{"formula": "HfPd8Al2(001)", "sg": "Immm", "case": "d_slab = 12.2 Å", "xc": "GGA-PBEsol", "E_surf [J m-2]": 1.8}
{"formula": "Cs3KCl4", "sg": "Cmmm", "case": "neutral Cs vacancy (site 1 of 2), 32-atom supercell", "xc": "DFT-LDA", "remark": "doubtful: the moment doesn't fit the electron count, so bands are partly filled on this k-mesh", "calculated largest gap near EF [eV]": 4.980, "calculated energy gap between occupied and unoccupied states [eV]": 0.000}
{"formula": "K5AuI4(110)", "sg": "I4/mmm", "case": "d_slab = 13.9 Å", "xc": "r²SCAN+D3(BJ)-ATM+SOC", "remark": "doubtful: it includes the strain energy of another functional's geometry", "E_surf [J m-2]": 0.2}
{"formula": "Ge3Sn4Si", "sg": "I-42m", "xc": "SevenNet-l3i5 (machine-learned potential)", "E_mix (ref. Ge3Si5 and Ge3Sn5, both I-42m) [meV/atom]": 17.35}
{"formula": "Cs2PtH4", "sg": "P42/mnm", "xc": "HSE12s", "calculated energy band gap [eV]": 4.4}
{"formula": "AgNCO", "sg": "P21/m", "case": "Pd substitutional on Ag, substitution level 1/8", "xc": "rVV10", "lattice parameter along the a axis [Å]": 3.288, "b [Å]": 6.315, "avg. dopant–NN distance (2 neighbors) [Å]": 2.063, "per-atom volume change ΔV/V0 [%]": -1.330}
{"formula": "MoWMnAl", "sg": "F-43m", "xc": "HSE", "calculated energy band gap [eV]": 0.0}
{"formula": "CsFeF3", "sg": "Pm-3m", "case": "neutral Cs vacancy, 35-atom cell, μi = μi(pure element)", "xc": "r²SCAN", "remark": "doubtful: the cells may differ in a second way, such as a distortion that only some of them made, so their differences needn't come from the stated change", "defect formation energy [eV]": 1.5}
{"formula": "Rb4HfTe4(110)", "sg": "I-42m", "case": "d_slab = 5.2 Å", "xc": "GGA-PBEsol", "E_surf [J m-2]": 0.2}
{"formula": "NbW3CN3", "sg": "Cm", "xc": "r²SCAN+SOC", "mean density of states in a window of roughly ±0.4 eV centred on EF [states/eV per atom]": 0.354}
{"formula": "Ta2AsP", "sg": "Cm", "xc": "GGA-PBEsol", "formation energy from the elements [eV per atom]": -0.8}
{"formula": "Sc2Ru3Al(010)", "sg": "Cmmm", "case": "d_slab = 13.1 Å", "xc": "r²SCAN", "mean density of states in a window of roughly ±0.2 eV centred on EF [states/eV per atom]": 0.853}
{"formula": "IrCo2Pt", "sg": "P4/nmm", "case": "Ag substitutional on Pt, substitution level 1/8", "xc": "PET-OMat-S (machine-learned potential)", "substitution energy [eV]": 1.1}
{"formula": "PtAu5(010)", "sg": "Cmmm", "case": "d_slab = 11.9 Å", "xc": "r²SCAN", "average nearest-neighbour interatomic distance [Å]": 2.841, "film thickness measured between the outermost atomic centers [Å]": 9.966, "minimum interatomic distance [Å]": 2.826}
{"formula": "Y3Pd4Ga4", "sg": "C2/m", "case": "Sn substitutional on Ga, substitution level 1/12", "xc": "r²SCAN", "mean density of states in a window of roughly ±0.4 eV centred on EF [states/eV per atom]": 0.521}
{"formula": "15R-silicon carbide", "sg": "R3m", "case": "Zn substitutional on Si (site 3 of 5), substitution level 1/35", "xc": "r²SCAN", "lattice parameter along the a axis [Å]": 3.086, "c lattice constant [Å]": 37.84, "avg. dopant–NN distance (4 neighbors) [Å]": 2.046, "per-atom volume change ΔV/V0 [%]": 0.680}
{"formula": "BaAuSbTe3(010)", "sg": "P21/m", "case": "d_slab = 8.9 Å", "xc": "HSEsol", "VBM depth below vacuum [eV]": 4.8}
{"formula": "Co2NiPt7Cu6", "sg": "P1", "xc": "MACE-MPA-0 (machine-learned potential)", "GH [GPa]": 51.75, "VRH Young's modulus [GPa]": 142.4, "largest normal-mode wavenumber at the simulation cell's Brillouin-zone center [1/cm]": 238.1, "E_mix (ref. CoNi4Cu3 and CoPt4Cu3, both Cm) [meV/atom]": -4.518, "VRH Poisson's ratio": 0.376, "longitudinal wave velocity of the polycrystalline aggregate [km/s]": 4.198}
{"formula": "PbSn2Se2Te", "sg": "P3m1", "xc": "HSE", "calculated largest gap near EF [eV]": 0.432, "calculated energy gap between occupied and unoccupied states [eV]": 0.432}
{"formula": "MnFe3", "sg": "P63/mmc", "case": "(0001) surface, 5.8 Å film", "xc": "SevenNet-0 (machine-learned potential)", "E_surf [J m-2]": 1.5}
{"formula": "Pd4Se5S3", "sg": "R3", "xc": "MACE-MPA-0 (machine-learned potential)", "GH [GPa]": 22.31, "VRH Young's modulus [GPa]": 60.48, "largest normal-mode wavenumber at the simulation cell's Brillouin-zone center [1/cm]": 276.8, "VRH Poisson's ratio": 0.356, "longitudinal wave velocity of the polycrystalline aggregate [km/s]": 3.902, "transverse wave speed cT in a polycrystalline solid [km/s]": 1.846}
{"formula": "Ba3CaSn2Sb4", "sg": "C2", "xc": "PET-MAD-S 1.6 (machine-learned potential)", "bulk modulus K [GPa]": 32}
{"formula": "NbCo7", "sg": "Fm-3m", "case": "neutral Co vacancy (next to 12 Co), 32-atom supercell, Nb-rich conditions", "xc": "GGA-PBEsol", "defect formation energy [eV]": 2.5}
{"formula": "AuCu3-type YSn3", "sg": "Pm-3m", "xc": "CHGNet 0.3.0 (machine-learned potential)", "atomic volume [Å³ per atom]": 26}
{"formula": "SrPdRuGe2", "sg": "I-4m2", "xc": "PET-MAD-S 1.6 (machine-learned potential)", "lowest q = 0 optical phonon frequency ν_opt (minus sign if imaginary) [1/cm]": 120.3}
{"formula": "Rb2PdBrCl2I", "sg": "Amm2", "xc": "HSE", "average Br nearest-neighbor distance [Å]": 2.485}
{"formula": "Cd2SPo", "sg": "I-42d", "xc": "PET-MAD-S 1.6 (machine-learned potential)", "bulk modulus K [GPa]": 46}
{"formula": "La3Y2ScO9", "sg": "Cm", "case": "Zr substitutional on Y (site 2 of 2), substitution level 1/4", "xc": "HSE", "calculated largest gap near EF [eV]": 3.926, "calculated energy gap between occupied and unoccupied states [eV]": 1.115, "total spin magnetic moment of the cell [μB]": 1, "maximum spin magnetic moment on a single atom [μB]": 0.044}
{"formula": "rutile-type silica(100)", "case": "d_slab = 8.4 Å", "observed": "bulk SiO2 (P42/mnm): optical gap 8.75 eV (single crystal, 290 K, optical absorption threshold)", "xc": "HSEsol", "calculated minimum direct energy gap [eV]": 6.760}
{"formula": "Mn2Zn5Ga", "sg": "Pbam", "case": "neutral Mn vacancy, 32-atom cell, μi = μi(pure element)", "xc": "DFT-LDA", "remark": "doubtful: it includes the strain energy of another functional's geometry", "defect formation energy [eV]": 1.2}
{"formula": "nickel aluminate", "sg": "I41/amd", "case": "Mn substitutional on Ni, substitution level 1/4", "xc": "r²SCAN", "mean density of states in a window of roughly ±0.4 eV centred on EF [states/eV per atom]": 0.468, "electron spin polarization in an energy window around EF [%]": -33.78, "total spin magnetic moment of the cell [μB]": 9.049, "maximum spin magnetic moment on a single atom [μB]": 4.422}
{"formula": "Tl2NiBr4", "sg": "P4/mmm", "xc": "HSE", "remark": "doubtful: two programs disagree under PBEsol", "calculated energy band gap [eV]": 2.5}